beta-Si3N4 (P63/m, No. 176), +1.5% isotropic strain within the (0001) plane by PET-OMat-S+D3(BJ) (machine-learned potential) → energy relative to the unstrained cell 7.757 meV/atom, mean in-plane stress, positive in tension 7.854 GPa
rhombohedral SrMgSe2 (R-3m, No. 166), -0.75% isotropic strain within the (0001) plane by PET-OMat-S+D3(BJ) (machine-learned potential) (remark: without LO-TO splitting) → highest zone-center phonon 263 cm-1
rhombohedral ScIn2GaO6 (R-3, No. 148), R-3 ordering, 0% unlike pairs by PBE → volume 12.1 Å³/atom
Ge2N2O (Imm2) by MACE-MPA-0 (machine-learned potential) → volume 14.1 Å³/atom [expt.: Ge2N2O (Cmc21): volume 13.68 Å³/atom (diffraction)]
monoclinic ScInN2 (C2/m, No. 12), -0.8% isotropic strain within the (001) plane by PET-MAD-S 1.6 (machine-learned potential) → volume 11.8 Å³/atom
cubic Cs4SnS4 (P-43m, No. 215), +1.2% isotropic strain within the (001) plane by PBEsol → density 3.830 g/cm³, mean distance to the nearest neighbour 2.893 Å, shortest distance from Cs to its first shell of neighbours 3.489 Å, longest distance from Cs to its first shell of neighbours 3.690 Å, strain normal to the (001) plane -0.749 %
orthorhombic Ta3NbC4 (Pmmm, No. 47), +1.5% strain applied along the [001] axis by PBE → lattice constant a 3.152 Å, lattice constant b 4.458 Å, lattice constant c 6.436 Å, density 12.55 g/cm³, mean distance to the nearest neighbour 2.229 Å, shortest distance from Ta to its first shell of neighbours 2.229 Å
cubic Ti4CN3 (Pm-3m, No. 221), at 2.5 GPa by PBEsol → computed band gap 0.00 eV
L10 NiFe (P4/mmm), +2% biaxial strain in the (001) plane, other dimensions held by SevenNet-l3i5 (machine-learned potential) (remark: without LO-TO splitting) → highest zone-center phonon 215 cm-1
hexagonal TaNbP2 (P-6m2, No. 187), +1.5% isotropic strain within the (0001) plane by PBEsol (remark: doubtful) → density of states within about 0.2 eV of the Fermi level 0.197 states/eV per atom
NaLiS2 (P3m1), +1% biaxial strain in the (0001) plane by PBE → electron effective mass 0.50 m_e
CuAu-ordered GaAlAs2 by HSE06@PBE → computed band gap 1.58 eV
cubic perovskite CsMgF3, at the lattice parameters of RbMgF3 by PBE+D3(BJ) (remark: doubtful) → hole mass (harmonic mean over directions) 1.161 m_e
orthorhombic Al4P2BiSb (Pmm2, No. 25) by PBE (remark: doubtful: the gap is so narrow that the bands may be inverted) → hole mass (harmonic mean over directions) 0.331 m_e
TiAl2 (P-3m1) by SevenNet-0 (machine-learned potential) → volume 16.3 Å³/atom [expt.: TiAl2 (Cmmm): volume 16.09 Å³/atom (diffraction)]
hexagonal Ta3VC2 (P63/mmc, No. 194) by PBEsol → density of states within about 0.4 eV of the Fermi level 0.687 states/eV per atom, spin polarisation near the Fermi level -0.42 %, largest spin moment on one atom 0.982 μB
monoclinic Mg5In2 (C2/m, No. 12), +1% isotropic strain within the (100) plane by PBEsol → density of states within about 0.4 eV of the Fermi level 0.365 states/eV per atom, mean in-plane stress, positive in tension 0.719 GPa
monoclinic CuIn4AuSn4 (C2, No. 5) by PET-OMat-S (machine-learned potential) → volume 25.1 Å³/atom
BaCaNI (Pmm2) by PBEsol → volume 32.5 Å³/atom
MgCdF4 (Cmmm) by PET-MAD-S 1.6 (machine-learned potential) → volume 13.0 Å³/atom
hexagonal LiRuN (P63mc, No. 186) by SevenNet-0 (machine-learned potential) → volume 12.7 Å³/atom
rhombohedral Si2VMo2N5 (R3m, No. 160) by PBE (remark: doubtful: it includes the strain energy of another functional's geometry) → formation energy -0.40 eV/atom
tetragonal CdFeO2 (P4/mmm, No. 123), at the lattice parameters of MgCdO2 by PET-OMat-S (machine-learned potential) → elastic constant C44 45.36 GPa, Poisson's ratio (Hill average) 0.386, longitudinal speed of sound in a polycrystal 5.354 km/s, transverse speed of sound in a polycrystal 2.306 km/s, elastic Debye temperature 338.5 K
trigonal HgZnSe2 (P3m1, No. 156), +2% isotropic strain within the (0001) plane by r2SCAN (remark: doubtful: the gap is so narrow that the bands may be crossed or inverted) → computed smallest direct gap 0.024 eV